Computed values

- diiron phosphide (Fe2P) in P-62m: LDA Fe spin moment 1.13 Bohr magnetons; vs observed: ordered moment 0.92 μB (single crystal, for Fe, 77 K, polarized neutron diffraction at liquid-nitrogen temperature)
- rutile FeF2 in P42/mnm: PBEsol Fe spin moment 3.34 Bohr magnetons; vs observed: ordered moment 4 μB (for Fe, 23 K)
- bcc elemental iron: r²SCAN0 Fe spin moment 3.17 Bohr magnetons; vs observed: ordered moment 2.2 μB (bcc, for Fe, 0 K, neutron diffraction)
- Fe4O5 in Cmcm: rVV10 Fe spin moment 3.38 Bohr magnetons, O spin moment 0.15 Bohr magnetons